First-principles data

LDA run on triclinic MoB₂O₆ in P1, compare: mixture finished: V_0 (LDA) = 11.72 Å3/atom, formation energy in the local density approximation = -2.414 eV atom⁻¹
LDA run on YNi2 in Fd-3m, compare: elements finished: V_0 (LDA) = 14.20 Å3/atom, formation energy in the local density approximation = -0.469 eV atom⁻¹; vs experiment: volume = 15.43 Å³/atom (diffraction)
LDA run on trigonal AlSi₄C₄N in P3m1, compare: mixture finished: V_0 (LDA) = 10.17 Å3/atom, formation energy in the local density approximation = -0.545 eV atom⁻¹
LDA run on orthorhombic HfZr₂Se₄ in Pnnm, compare: mixture finished: V_0 (LDA) = 21.11 Å3/atom, formation energy in the local density approximation = -1.394 eV atom⁻¹
LDA run on β-B₂O₃, compare: structure finished: V_0 (LDA) = 7.29 Å3/atom, formation energy in the local density approximation = -2.732 eV atom⁻¹; vs experiment: B2O3 (P3121): volume = 9.05 Å³/atom (diffraction); B2O3 (phase not stated): formation enthalpy = -1263.6 kJ/mol (298 K)
LDA run on tetragonal HfIr₁₂In₃B₂ in P4̄m2, compare: mixture finished: V_0 (LDA) = 14.13 Å3/atom, formation energy in the local density approximation = -0.291 eV atom⁻¹
LDA run on tetragonal Nb₅Si₃ in I4/mcm, compare: mixture finished: V_0 (LDA) = 15.55 Å3/atom, formation energy in the local density approximation = -0.717 eV atom⁻¹; vs experiment: volume = 15.91 Å³/atom (diffraction), formation enthalpy = -452.2 kJ/mol
LDA run on tetragonal TaOs₂ in I4₁/amd, compare: mixture finished: V_0 (LDA) = 14.85 Å3/atom, formation energy in the local density approximation = -0.181 eV atom⁻¹
LDA run on Ca2YSe in P4/nmm, compare: mixture finished: V_0 (LDA) = 31.23 Å3/atom, formation energy in the local density approximation = -0.942 eV atom⁻¹
LDA run on orthorhombic BeCrO₃ in Pmn2₁, compare: mixture finished: V_0 (LDA) = 8.11 Å3/atom, formation energy in the local density approximation = -2.522 eV atom⁻¹, maximum local magnetic moment (LDA) = 1.64 μB
LDA run on monoclinic HfMnZn₂ in P2₁/m, compare: mixture finished: V_0 (LDA) = 13.96 Å3/atom, formation energy in the local density approximation = -0.216 eV atom⁻¹, maximum local magnetic moment (LDA) = 0.00 μB
LDA run on Y2BiSe in P63/mmc, compare: mixture finished: V_0 (LDA) = 26.01 Å3/atom, formation energy in the local density approximation = -1.435 eV atom⁻¹
LDA run on cubic Ta₂Ni₃CuGa₂ in Pn3̄m, compare: mixture finished: V_0 (LDA) = 12.67 Å3/atom, formation energy in the local density approximation = -0.297 eV atom⁻¹
LDA run on tetragonal Co₉Al in P4/m, compare: mixture finished: V_0 (LDA) = 10.24 Å3/atom, formation energy in the local density approximation = -0.087 eV atom⁻¹, maximum local magnetic moment (LDA) = 1.46 μB
LDA run on FeCoAu2 in P4/mmm, compare: mixture finished: V_0 (LDA) = 13.70 Å3/atom, formation energy in the local density approximation = 0.275 eV atom⁻¹, maximum local magnetic moment (LDA) = 2.86 μB
LDA run on cubic Cu₈Si in Fm3̄m, compare: mixture finished: V_0 (LDA) = 11.11 Å3/atom, formation energy in the local density approximation = -0.038 eV atom⁻¹